Simulation summary

## Nd₂Sn₂O₇ (neodymium stannate) (Fd-3m, No. 227)
HSE06 hybrid DFT results
lattice thermal conductivity in its best direction at 300 K by the Boltzmann equation in HSE06: 4.47 W/(m K)

## C4H7AsO2S2 (Fdd2)
r²SCAN+rVV10 results
magnetic moment: 0.00 μB/atom

## Zr₄HfN (C2/c, No. 15), (100) slab
r2SCAN meta-GGA results
surface energy: 1.96 J/m2

## Ag2InGaS4 (I-4)
HSE06 hybrid DFT results
magnetic moment: 0.00 μB/atom

## Dy6Ni2Ga (Immm)
r2SCAN meta-GGA results
volume: 24.1 Å³/atom

## BiAg₃Te₄ (C2/m, No. 12)
r²SCAN+rVV10 results
volume: 27.2 Å³/atom

## BaZn2O3 (Cmc21)
vdW-DF3-opt2 results
volume: 15.0 Å³/atom

## NaB₆ (Pm-3m, No. 221)
r²SCAN, from the optical spectrum results
plasma energy of the free electrons: 4.98 eV

## Ag2CdSiS4 (Pmn21)
strained cells' levels (r²SCAN, without spin-orbit coupling) results
electrons' deformation potential: 5.1 eV

## Li2SrGeTe4 (I-42m)
r2SCAN meta-GGA results
bulk modulus: 28 GPa

## Zn₃Pd₅Sr₄ (P-6m2, No. 187)
r2SCAN meta-GGA results
volume: 23.9 Å³/atom

## Ag2ZnSiS4 (I-4), temperature: 300
Boltzmann equation in PET-MAD, on a structure that the potential relaxed and DFT didn't results
share of the lattice thermal conductivity that is tunnelling between modes at 300 K by the Boltzmann equation in a learned potential: 24.39 %
share of the heat-carrying phonons' scattering that is by four-phonon collisions at 300 K by the Boltzmann equation in a learned potential: 32.2 %
free path beyond which half of the heat is carried at 300 K by the Boltzmann equation in a learned potential: 3.9 nm
lattice thermal conductivity along a at 300 K by the Boltzmann equation in a learned potential: 0.62 W/(m K)
lattice thermal conductivity along b at 300 K by the Boltzmann equation in a learned potential: 0.62 W/(m K)
lattice thermal conductivity along c at 300 K by the Boltzmann equation in a learned potential: 0.52 W/(m K)

## zirconium nickel tin half-Heusler
HSE06, with r²SCAN's spin-orbit correction results
theoretical band gap in the photodiode: 0.58 eV

## Li4Ca3Si2N6 (C2/m)
HSE06 hybrid DFT results
theoretical least direct gap: 3.60 eV

## InNiMg₄ (Immm, No. 71), (011) slab, no spin
r2SCAN meta-GGA results
surface energy: 0.65 J/m2

## IrCdF₆ (R-3, No. 148)
r2SCAN meta-GGA results
volume: 14.0 Å³/atom

## MnSrSb₂ (P4/nmm, No. 129)
r2SCAN meta-GGA results
density: 5.63 g/cm³
energy above competing phases: 7 meV/atom
cohesive energy: 3.29 eV/atom
states at Fermi level: 0.16 per eV per atom

## agmantinite (SnMnAg₂S₄)
r2SCAN meta-GGA results
bulk modulus: 56 GPa

## Sc₅SiTe₄ (I4/m, No. 87)
r²SCAN+rVV10 results
shear modulus: 40 GPa
Young's modulus: 99 GPa

## ZnHg₂S₃ (Cmc2₁, No. 36)
r2SCAN meta-GGA results
density: 6.59 g/cm³
energy above competing phases: 27 meV/atom
cohesive energy: 2.34 eV/atom

## BeY₂O₄ (Pnma, No. 62)
perturbation theory (r²SCAN) results
electronic permittivity, as AMSET was given it: 3.5

## HfCa₄N₄ (P-1, No. 2)
r2SCAN meta-GGA results
shear modulus: 45 GPa
Young's modulus: 115 GPa

## ErSCl (Pmmn, No. 59)
r2SCAN meta-GGA results
electron-phonon coupling λ with 0.05 electrons per atom in r2SCAN: 1.07
logarithmic mean energy of the phonons that couple with 0.05 electrons per atom in r2SCAN: 10.0 meV
superconducting temperature by anisotropic theory with 0.05 electrons per atom in r2SCAN: 10.8 K
superconducting temperature with 0.05 electrons per atom in r2SCAN: 8.8 K

## SnAl₃La₂ (P6/mmm, No. 191)
r2SCAN meta-GGA results
ratio of the second-greatest to the greatest of the three principal plasma energies: 1
share of sunlight that a flat surface absorbs: 48 %
transmittance of daylight through a film 200 nm thick: 0.00 %
plasmonic quality −ε1/ε2 at 555 nm: 0.00
reflectance at 555 nm: 46 %
contrast of the reflectance between polarisations at 555 nm: 0 points

## Heusler FeCo₂Ge
r2SCAN meta-GGA results
formation energy: -0.21 eV/atom
expt.: formation enthalpy -46 kJ/mol, or -0.12 eV per atom (give or take 0.022, at 298 K, by direct synthesis calorimetry)

## Pd₂ZrP₂ (P-3m1, No. 164)
r2SCAN meta-GGA results
shear modulus: 57 GPa
Young's modulus: 153 GPa

## ZnAgLaAs₂ (P3m1, No. 156), bands: hse06, direction: fastest, kelvin: 300, field: 100, length: 50, mass: 0.4
ensemble Monte Carlo (on r²SCAN's valleys corrected by HSE06, with an input set by hand) results
remark: with an input chosen by hand, with imaginary phonons left out, with the atoms held under strain
maximum drift velocity of electrons: 0.55 10⁷ cm/s
field at which electrons reach 90% of their maximum velocity: 35 kV/cm
fall of the electrons' velocity between the field of its maximum and twice that field: 13 %
drift velocity of electrons at 100 kV/cm: 0.49 10⁷ cm/s
mean energy of electrons at 100 kV/cm: 0.245 eV
mean velocity of electrons over their first 50 nm at 100 kV/cm: 0.72 10⁷ cm/s

## half-Heusler AlLiSi
a fit to the RPA's screening (on r²SCAN's bands) results
inverse range of the screening: 1.17 Å⁻¹

## rock-salt SnAs (Fm-3m), (100) surface
r2SCAN meta-GGA results
work function: 4.28 eV

## Sr₂SnO₄ (strontium orthostannate) (Cmce, No. 64)
HSE06, with a core hole and no reference results
mean O 1s binding energy with a core hole in HSE06: 526.24 eV

## SrGa2Al2 (I4/mmm), (001) surface
r2SCAN meta-GGA results
work function: 2.90 eV

## Cu₃PSe₃S (Cm, No. 8)
HSE06 hybrid DFT results
theoretical least direct gap: 1.51 eV
theoretical band gap with spin-orbit coupling: 1.44 eV
density: 5.10 g/cm³
energy above competing phases: 15 meV/atom